Simulation summary

Crystal, Symmetry, System, lab value, Theory, Result
B2 TiRu, -, "+2.4% uniaxial strain along [110], other dimensions held", "unstrained TiRu (B2, Pm-3m): band gap = 0 eV (a metal, no gap)", PW91, calculated bandgap energy 0.0 eV
HfNb3N4, "Imm2, no. 44", +1% biaxial strain in the (100) plane, -, r2SCAN, "density of electronic states g(E) within roughly 0.2 eV on either side of the Fermi level 0.342 states/eV per atom; strain energy 4.262 meV/atom; average in-plane normal stress (+ tensile, − compressive) 6.354 GPa"
β-TaNO, P21/c, -3.6% uniaxial strain along [001], unstrained TaNO (P21/c): band gap = 2.4 eV, PBE0@PBE, calculated bandgap energy 3.8 eV
wurtzite GaN, P63mc, +3% biaxial strain in the (0001) plane, unstrained GaN (P63mc): band gap = 3.34 eV, PBE, calculated bandgap energy 1.3 eV
CoNiGeSi, "Pmc2_1, no. 26", +5.4% shear strain between [001] and [100], -, PBE, density of electronic states g(E) within roughly 0.2 eV on either side of the Fermi level 0.345 states/eV per atom; strain energy 14.89 meV/atom; τ 6.836 GPa
ordered ZnS0.5Se0.5, "R3m, no. 160", +2.25% uniaxial strain along [1-100], -, PBE, cell parameter a 4.006 Å; lattice constant c 19.27 Å; mass per unit volume 4.566 g/cm³; mean NN distance 2.390 Å; shortest bond length from Zn to its first coordination sphere 2.355 Å; longest Zn bond length in the first coordination shell 2.480 Å
ordered ZnS0.875Se0.125, "P3m1, no. 156", at 5 GPa, -, PBEsol, harmonic average of the effective mass of holes over crystal directions 0.426 m0
Co2AgPd, P2/m, -0.5% uniaxial strain along [001], -, PBEsol, magnetic moment 0.9 μ_B/atom
PtNiSi2, "Pmn2_1, no. 31", -1.6% biaxial strain in the (100) plane, -, MACE-MPA-0 (machine-learned potential), V/N 14 Å³/atom
SrRuPt, "Imma, no. 74", -, -, SevenNet-0 (machine-learned potential), softest optical mode frequency at q = 0 (negative if unstable) -162.3 1/cm
D022 VPd3, -, on the lattice of TaPd3, -, revTPSS, magnetic moment 0.2 μ_B/atom
WSSe, "P2/m, no. 10", on the lattice of CrSSe, -, rev-vdW-DF2, density of electronic states g(E) within roughly 0.2 eV on either side of the Fermi level 0.322 states/eV per atom
Pb3ZrTi2O9, "Pmm2, no. 25", +0.75% uniaxial strain along [100], -, PBEsol, longest Pb bond length in the first coordination shell 2.902 Å; average transverse strain -0.335 %
SrSnS3, "P6_3mc, no. 186", -, -, r2SCAN, mass per unit volume 3.863 g/cm³; mean NN distance 2.633 Å; cell parameter a 6.866 Å; lattice constant c 6.371 Å; S-site bond length averaged over the 2 nearest neighbours 2.545 Å
SrPbCrNbO6, "F-43m, no. 216", -, -, PBEsol, V/N 12 Å³/atom
NbMoSe3Te, P3m1, -0.8% biaxial strain in the (0001) plane, -, LDA, V/N 21 Å³/atom